First-principles data

PBEsol gives the ferroelectric lithium tantalate (112̄0) surface (10.4 Å film) an EA of 3.33 eV.
PBE predicts that the t-zirconia (100) surface (3.6 Å film) has an EA of 2.56 eV. As measured, ZrO2 (phase not stated) has an electron affinity of 2.5 eV.
HSE06 predicts that the (001) surface of ThGeO4 [I41/a] (8.6 Å film) has an EA of 2.29 eV.
TPSS gives the (100) surface of Pb2SSe [P4/nmm] (8.6 Å film) an EA of 3.24 eV.
TPSS gives the (110) surface of zinc-blende AlP [F-43m] (17.4 Å film) an EA of 4.48 eV.
HSE06@PBE predicts that the 3R-silver aluminate (112̄0) surface (8.7 Å film) has an EA of 3.67 eV.
r2SCAN gives a 2D sheet of Hf₂ZrSeS₅ an EA of 5.14 eV.
rev-vdW-DF2 predicts that a 2D sheet of SnGeSeTe [Pm] (3 layers) (remark: doubtful) has an EA of 3.57 eV.
HSE06@PBE gives a sheet of HfZrS4 [P21/m] (2 layers) an EA of 4.86 eV.
PBE gives the Ga₅AsSb₄ (100) surface [Imm2] (4.3 Å film) an EA of 3.89 eV.
PBE gives the (10-10) surface of 4H-ZnS [P63mc] (10.0 Å film) an EA of 3.94 eV. As measured, ZnS (zincblende, F-43m) has an electron affinity of 3.9 eV.
r²SCAN+D4 predicts that a 2D sheet of Ga₂TeSe [R3m] (3 layers) (remark: doubtful) has an EA of 3.73 eV.
LDA gives the chalcopyrite copper indium diselenide (110) surface [I4̄2d] (8.2 Å film) an EA of 4.60 eV. Experiment gives CuInSe2 (chalcopyrite, I-42d) an electron affinity of 4.26 eV.
PBE predicts that the Ge₃Sn (101̄0) surface [P3̄m1] (7.2 Å film, hydrogen-capped) has an EA of 3.78 eV.
optB88-vdW predicts that a 2D sheet of Hf₄S₃Se₅ [Cm] (2 layers) (remark: doubtful) has an EA of 5.19 eV.
r²SCAN+D3(BJ) predicts that the NaAuSe (112̄0) surface [P6₃/mmc] (8.8 Å film) has an EA of 3.10 eV.
LAK predicts that the aragonite-type strontium carbonate (001) surface (4.2 Å film) has an EA of 0.93 eV.
HSE06@PBE predicts that a 2D sheet of CdI2-type hafnium disulfide (1 layer) has an EA of 4.76 eV.
PBEsol predicts that a slab cut parallel to the (112̄0) plane of InGaN₂ (about 8 Å thick (on the ordered crystal's own axes), with Sc for the outermost In) has an EA of 2.97 eV.
PBEsol predicts that the GaAl₃O₆ (112̄0) surface [R3̄] (9.8 Å film) has an EA of 4.19 eV.
LDA gives a 2D sheet of alpha-lead(II) oxide (2 layers) an EA of 2.88 eV.
HSEsol predicts that the point defect Al_{Cr} in a sheet of GeCrTe₃ (25% Al) has an EA of 4.23 eV.
r2SCAN gives the InAl₄P₅ (112̄0) surface [R3m] (7.8 Å film) an EA of 4.25 eV.
HSE06@PBE gives the zincblende boron nitride (110) surface (3.8 Å film) an EA of 5.21 eV. Measurements on BN (cubic, F-43m) find an electron affinity of -0.3 eV.